First-principles data

According to r²SCAN+rVV10, the (211) surface of tetragonal Sc4As2O in I4/mmm has an electron work function of 3.31 eV.
At the RPA, on RPBE's structures level, the (0001) surface of V2AlC MAX phase in P63/mmc shows a CO adsorption energy E_ads calculated within the random-phase approximation (RPA) of -2.05 eV.
According to r²SCAN, orthorhombic CuBSeS in I2_12_12_1 has a mean atomic volume of 15.4 A^3/atom.
At the r²SCAN level, the (130) surface of orthorhombic V3C in Cmcm shows a surface energy per unit area of 2.75 J/m^2.
According to r²SCAN, rhombohedral ScGa(BO3)2 in R-3 has a ΔE_f of -2.81 eV atom⁻¹.
According to r²SCAN+rVV10, rhombohedral LiSbTe2 in R-3m has a mean atomic volume of 28.1 A^3/atom.
According to r²SCAN+rVV10, monoclinic Ag2CdSiTe2S2 in C2 has a crystal density of 5.41 g/cc, a formation energy ΔE_cp relative to the most competing phases of 92 meV per atom and a cohesion energy of 3.29 eV atom⁻¹.
At the band alignment in G0W0 (on r²SCAN's bands) level, the (100) surface of monoclinic Ga2O3 shows an ionization energy (G0W0) of 8.75 eV and a G0W0 electron affinity of the most stable surface of 3.82 eV. Experiment gives it an electron affinity of 4 eV (single crystal, (100) face, photoemission spectroscopy).
At the r²SCAN level, orthorhombic AgCdGaTe3 in C222_1 shows a G of 16 GPa and a Young's modulus of elasticity of 43 GPa.
According to r²SCAN, monoclinic Hf2CoSi2 in C2/m has a crystal density of 10.16 g/cc, a formation energy ΔE_cp relative to the most competing phases of -10 meV per atom, a cohesion energy of 6.20 eV atom⁻¹ and a Fermi-level density of states of 0.33 per eV per atom.
According to r²SCAN+U, orthorhombic CrVW2O8 in Cmmm has a largest local moment of 2.47 μB, a magnetisation μ_0M of 0.63 T and an energetic preference for ferromagnetism over the lowest-lying alternative ordering of 6 meV per magnetic atom.
According to r²SCAN, Zr2FeNiSb2 in R3m has a G of 81 GPa and a Young's modulus of elasticity of 204 GPa.
At the r²SCAN+rVV10 level, Hg2Nb2O7 pyrochlore shows a ΔE_f of -2.05 eV atom⁻¹.
According to r²SCAN, monoclinic Bi2W3O10(TeO3)2 in C2/c has a bulk modulus B_0 of 57 GPa.
At the r²SCAN level, the (110) surface of thortveitite-type In2Ge2O7 in C2/m shows an E_vac − E_VBM of 7.73 eV.
According to HSE06, monoclinic Ca2Ir3O8 in C2/m has a theoretical VBM–CBM gap of 1.45 eV.
According to r²SCAN, fluorite-type PtSn2 in Fm-3m has a mean atomic volume of 22.7 A^3/atom. Measurements on it find a volume of 22.19 Å³/atom (diffraction).
At the r²SCAN level, MgSnN2 in Pna21 shows a mean atomic volume of 13.9 A^3/atom.
At the r²SCAN+rVV10 level, tetragonal Ag2AlBS4 in I-4 shows a crystal density of 4.30 g/cc, a formation energy ΔE_cp relative to the most competing phases of 17 meV per atom and a cohesion energy of 4.20 eV atom⁻¹.
At the r²SCAN level, orthorhombic SrZn2O3 in Pmn2_1 shows a ΔE_f of -2.02 eV atom⁻¹.
At the r²SCAN level, the (10-11) surface of SrGeTeO6 in P312 (remark: may be polar) shows a surface energy per unit area of 1.04 J/m^2.
According to r²SCAN, KAg5Cd7 in Imm2 has a ΔE_f of -0.07 eV atom⁻¹.
At the HSE06 level, monoclinic Lu2MoO6 in C2/c shows a theoretical min. direct gap of 3.19 eV.
At the r²SCAN level, orthorhombic TiRhSi in Pnma shows a ΔE_f of -1.03 eV atom⁻¹.